DFT results

compound & space group & system & theory & remark & highest zone-center phonon frequency [cm⁻¹] & measured \\
\hline
Cd$_2$RbBO$_3$Br$_2$ & R32 & - & GGA-PBEsol & without LO-TO splitting & 1226 & - \\
MgYScAl & F-43m & - & HSE & without LO-TO splitting & 260 & - \\
Zn$_2$AuTi & P4/mmm & - & GGA-PBEsol & without LO-TO splitting & 261 & - \\
Cs2SrMgBi2 & P-4m2 & - & LDA & without LO-TO splitting & 187 & - \\
NiAs-type AlAs & - & +2% uniaxial strain along [0001], other dimensions held & BEEF-vdW & without LO-TO splitting & 354 & unstrained AlAs (zinc blende, F-43m): highest zone-centre phonon 363 cm⁻¹ (Raman) \\
SnAlMg$_4$ & P4/mmm & - & GGA-PBEsol & without LO-TO splitting & 272 & - \\
Cu$_2$TlCsBr$_3$Cl & P1 & +1.2% biaxial strain in the (001) plane & r²SCAN & without LO-TO splitting & 354 & - \\
SnTiHfO$_6$ & P312 & at 4.5 GPa & GGA-PBEsol & without LO-TO splitting & 733 & - \\